Crystal & Symmetry & System & Functional & Remark & Result & measured \\
\hline
InSn2S4 & Cmmm & - & r2SCAN+rVV10 & - & volume 23.8 Å^3/atom & - \\
NiSbY & F-43m & - & r2SCAN meta-GGA & - & E_f -0.99 eV/atom & - \\
HoKO₂ & R-3m & - & r2SCANh & 4f levels left out & calculated electronic band gap 5.37 eV & - \\
Mg2CdO3 & P-3m1 & - & AMSET (on r2SCAN's bands) & - & electron mobility (μ_e) in the PD 175.8 cm² V⁻¹ s⁻¹; μ_p in the photodiode 10.1 cm² V⁻¹ s⁻¹ & - \\
C15 Co₂Sc & - & non-spin-polarized & r2SCAN meta-GGA & - & mass per unit volume 6.94 g/cc; energy of cohesion 4.62 eV/atom; N(E_F) 0.97 per eV per atom & - \\
GeO₆Se₂ & P2₁/c & - & HSE06+D3 & - & calculated electronic band gap 5.99 eV & band gap = 5.27 eV (powder, optical diffuse reflectance) \\
ilmenite-type zinc metatitanate & R-3 & - & PBE0 & without LO-TO splitting & top zone-centre optical mode 721 cm-1 & - \\
Be₃Te₄Zn & P-43m & - & r2SCAN meta-GGA & - & mass per unit volume 5.19 g/cc; E_hull (compound itself excluded from the hull) 17 meV/atom; energy of cohesion 3.22 eV/atom & - \\
dimolybdenum carbide & I4/mcm & - & r2SCAN meta-GGA & - & E_f 0.22 eV/atom & Mo2C (phase not stated): formation enthalpy = -10.9 kcal/mol (298 K) \\
Dy₂MgO₆Ti & P2₁/c & - & r2SCAN+rVV10 & without LO-TO splitting & top zone-centre optical mode 711 cm-1 & - \\
Ge₂Ir₂La & P4/nmm & - & r2SCAN meta-GGA & - & mass per unit volume 11.87 g/cc; E_hull (compound itself excluded from the hull) -62 meV/atom; energy of cohesion 6.05 eV/atom; N(E_F) 0.52 per eV per atom & - \\
MgP2 & Pna21 & - & HSE06 hybrid DFT & - & calculated minimum direct band gap 2.30 eV & - \\
ordered Mg₀.₈₇₅Hg₀.₀₆₂₅Zn₀.₀₆₂₅O & P4/mmm & - & HSE06 hybrid DFT & - & net spin moment 0.00 Bohr magnetons per atom & - \\
Ag₃Hf & P4/nmm & - & r2SCAN meta-GGA & - & B_0 103 GPa & - \\
orthorhombic copper germanium selenide & - & - & r2SCAN meta-GGA & - & net spin moment 0.00 Bohr magnetons per atom & - \\
In₂LaPd₂ & P2₁/m & - & r2SCAN meta-GGA & - & net spin moment 0.00 Bohr magnetons per atom & - \\
ordered Na₀.₅Li₀.₅AsS₂ & P1 & - & at 0 K, r2SCAN+rVV10 & - & max. clamped EO coefficient r_ij 19.60 pm/V; largest n³r at constant strain 416.2 pm/V; constant-strain n³r normalised by the permittivity along the field for the most favourable direction 28.84 pm/V & - \\
ε-cobalt monosilicide & - & - & PBEsol, quasi-harmonic to first order & - & average linear thermal expansion coefficient at 300 K (PBEsol) 8.7 ppm/°C; average α_L (PBEsol, 300–1000 K) 9.86 ppm/°C; PBEsol Grüneisen parameter γ at 300 K 1.84; (∂P/∂T)_V at 300 K from PBEsol 6.14 MPa/K & linear thermal expansion coefficient = 11.1 10⁻⁶/K (293 to 1073 K) \\
nickel tellurite & Pnma & - & r2SCAN+U & - & shear modulus 66 GPa; Young's modulus 166 GPa & - \\
CHf₄N & P-3m1 & - & r2SCAN meta-GGA & - & calculated electronic band gap 0.00 eV & - \\
Cu₄Ge₂Nd₃Sn₂ & Immm & - & r2SCAN meta-GGA & - & room-temperature resistivity 22.6 μΩ·cm & - \\
praseodymium oxysulfide & P-3m1 & - & r2SCAN+rVV10 & - & E_f -3.40 eV/atom & formation enthalpy = -3.612 eV/atom (powder, average of compiled experimental values) \\
CoTa₈ & I4/mmm & - & r2SCAN+rVV10 & - & E_f -0.01 eV/atom & - \\
Pt3Te8 & R-3 & - & Eliashberg theory (on r2SCAN's linear response, with PBEsol's spin-orbit correction) & - & electronic heat capacity coefficient calculated with r2SCAN, after any correction for spin-orbit interaction 11.11 mJ/(mol K²); anisotropic Eliashberg Tc with the r2SCAN functional (incl. SOC correction, if any) 1.0 K; λ_ep (r2SCAN, with any SOC correction) 0.51; superconducting critical temperature T_c (isotropic Migdal–Eliashberg, r2SCAN, with any spin–orbit coupling correction) 0.8 K; clean-limit London penetration depth (r2SCAN, with any spin-orbit correction) 157 nm; clean-limit coherence length (r2SCAN, with any SOC correction) 345 nm & - \\
Al₁₂CdO₁₉ & P6₃/mmc & gap: HSE06, wavelength: 589, thickness: 500 & an independent-particle absorption spectrum (r2SCAN+rVV10, shifted to HSE06's gap) & - & calculated absorption onset relative to the band gap 0.64 eV; n at 589 nm 1.77; Δn(589 nm) 0.006 & - \\
Co₂CuO₅Si & C2/m & - & r2SCAN+U, with HSE06's ε∞ & - & static birefringence Δn(0) 0.565 & - \\
Mn2Ge & P63/mmc & - & r2SCAN meta-GGA & - & net spin moment 0.00 Bohr magnetons per atom & - \\
Ge₂MgO₈Rh₂ & Imm2 & temperature: 300, grain: 20 & Boltzmann equation in PET-OMat, on a structure that the potential relaxed and DFT didn't & - & mean LTC at 300 K (phonon Boltzmann equation, machine-learned force field) 22.96 W/mK; lattice thermal conductivity along the most conductive direction at 300 K from the Boltzmann transport equation with a machine-learned potential 24.56 W/mK; lattice thermal conductivity along the least conductive direction at 300 K (BTE, machine-learned potential) 20.93 W/mK; ratio of maximum to minimum directional lattice thermal conductivity at 300 K from the Boltzmann transport equation with a machine learning interatomic potential 1.17; isotropic average of κ_l at 300 K in the absence of isotopic disorder (MLFF-based Boltzmann transport calculation) 23.31 W/mK; mean relative phonon linewidth at 300 K (BTE, machine-learning potential) 1.00 % & - \\
Ti3GeC & Cmcm & (010) surface & r2SCAN meta-GGA & - & surface energy σ 2.06 J/m^2 & - \\
Mn6RhPt & P4/mmm & - & r2SCAN, for the best-conducting or the mean polarisation & above a zero of ε1 at 0.66 eV that is too damped to count & lowest plasmon resonance energy (max-conductivity or avg. polarization) 10.86 eV & - \\
HgIn₂O₄ & Fd-3m & - & HSE06 hybrid DFT & - & net spin moment 0.00 Bohr magnetons per atom & - \\
calcite-type gallium borate & - & - & r2SCANh, of the electrons alone, at long wavelengths & - & optical birefringence 0.087; index of refraction 1.831 & - \\